Simulation summary

At the DFT (r2SCAN) level, a (11-20) slab of AgLiCl2 [No. 160] (film thickness 6.0 Å) shows a VBM depth below vacuum of 6.65 eV. According to DFT (r2SCAN), a (100) slab of ordered In0.25Ga0.25Al0.5N [No. 82] (film thickness 6.8 Å) has a VBM depth below vacuum of 5.05 eV. At the DFT (r2SCAN) level, a (110) slab of rock-salt NaBr [No. 225] (film thickness 8.4 Å) shows a VBM depth below vacuum of 6.33 eV. According to hybrid DFT (HSE06), a (11-20) slab of hexagonal-diamond Ge [No. 194] (H-terminated 8.0 Å slab) has a VBM depth below vacuum of 5.06 eV. According to PW91, a (11-20) slab of Zn2BeS2Se [No. 156] (film thickness 3.7 Å) has a VBM depth below vacuum of 6.30 eV. According to PBEsol+D3, a sheet of CdCl2 [R-3m] (3 layers) has a VBM depth below vacuum of 7.86 eV. According to DFT-LDA, the (110) surface of zinc-blende AlAs [F-43m] (6.0 Å film) has a VBM depth below vacuum of 5.55 eV. In experiments on AlAs (F-43m), the ionisation energy is 6 eV. At the DFT (r2SCAN) level, a (110) slab of 3C-SiC (H-terminated 4.6 Å slab) shows a VBM depth below vacuum of 5.43 eV. At the hybrid DFT (HSE06) level, a (100) slab of antiferrodistortive TiSrO3 (film thickness 5.5 Å) shows a VBM depth below vacuum of 6.50 eV. In the lab, TiSrO3 (cubic perovskite, Pm-3m) shows an ionisation energy of 7.5 eV ((001) face, photoelectron spectroscopy). According to hybrid DFT (HSE06), a (11-20) slab of SnCdSrH2 [No. 156] (film thickness 7.1 Å) has a VBM depth below vacuum of 4.60 eV. At the DFT (r2SCAN) level, the (100) surface of MgZn4S5 [Imm2] (7.6 Å film) shows a VBM depth below vacuum of 6.40 eV. At the DFT (PBEsol) level, a (010) slab of příbramite (CuSbSe2) [No. 62] (film thickness 4.0 Å) shows a VBM depth below vacuum of 4.56 eV. Measurements on CuSbSe2 (Pnma) find an ionisation energy of 4.88 eV (hydrazine solution-processed film). At the PBE+D3 level, a freestanding sheet of ordered AlSe0.5S0.5 [No. 186] (1L nanosheet) (remark: doubtful) shows a VBM depth below vacuum of 6.01 eV. At the DFT (PBEsol) level, the (010) surface of Al2GaP2As [Imm2] (5.9 Å film) shows a VBM depth below vacuum of 5.25 eV. According to PBE0@PBE, a (10-10) slab of MgS [No. 186] (film thickness 10.4 Å) has a VBM depth below vacuum of 7.22 eV. According to DFT (PBE), the (010) surface of InGaAl2P4 [Cm] (6.0 Å film) has a VBM depth below vacuum of 5.50 eV. At the r2SCANh level, the (010) surface of TlVO3 [Pbcm] (16.4 Å film) shows a VBM depth below vacuum of 7.68 eV. According to PBE0@PBE, the (001) surface of HfSnO4 [P21/c] (10.8 Å film) has a VBM depth below vacuum of 8.39 eV. At the PBE+D3(BJ) level, a freestanding sheet of Bi2SSeTe [No. 160] (number of layers: 2) (remark: doubtful) shows a VBM depth below vacuum of 5.41 eV. According to DFT (r2SCAN), a (010) slab of monoclinic NaOH (film thickness 8.4 Å) has a VBM depth below vacuum of 4.47 eV. At the DFT (PBE) level, a (010) slab of LiNO2 [No. 44] (film thickness 12.9 Å) shows a VBM depth below vacuum of 7.05 eV. At the rev-vdW-DF2 level, a freestanding sheet of Sn2ZrS3Se3 [No. 8] (number of layers: 2) (remark: doubtful) shows a VBM depth below vacuum of 5.88 eV. At the PBEsol+D3(BJ) level, a (11-20) slab of ZnSiN2 [No. 156] (film thickness 9.1 Å) shows a VBM depth below vacuum of 5.17 eV. According to DFT (PBEsol), the (110) surface of ZnTe [F-43m] (4.3 Å film) has a VBM depth below vacuum of 5.36 eV. As measured, it has an ionisation energy of 5.76 eV ((110) face). At the DFT (r2SCAN) level, a freestanding sheet of BiSbTe3 shows a VBM depth below vacuum of 5.39 eV. According to DFT (PBEsol), a (11-20) slab of ordered Cd0.5Zn0.5S [No. 156] (film thickness 5.9 Å) has a VBM depth below vacuum of 6.11 eV. According to HSE06@PBE, a (010) slab of ordered Mg0.25Zn0.75O [No. 8] (film thickness 6.5 Å) has a VBM depth below vacuum of 7.36 eV. According to PW91, a (110) slab of Sc4YN5 [No. 139] (film thickness 4.6 Å) has a VBM depth below vacuum of 2.76 eV. At the hybrid DFT (HSE06) level, a freestanding sheet of Sn2TiS6 shows a VBM depth below vacuum of 6.94 eV. At the HSEsol level, a freestanding sheet of MoTe2 shows a VBM depth below vacuum of 5.28 eV. At the PBE0@PBE level, a (0001) film of SiO2 (about 7 Å thick, with Se for the outermost O) shows a VBM depth below vacuum of 7.56 eV. At the hybrid DFT (HSE06) level, a (110) slab of zinc-blende BP [No. 216] (film thickness 6.4 Å) shows a VBM depth below vacuum of 6.30 eV.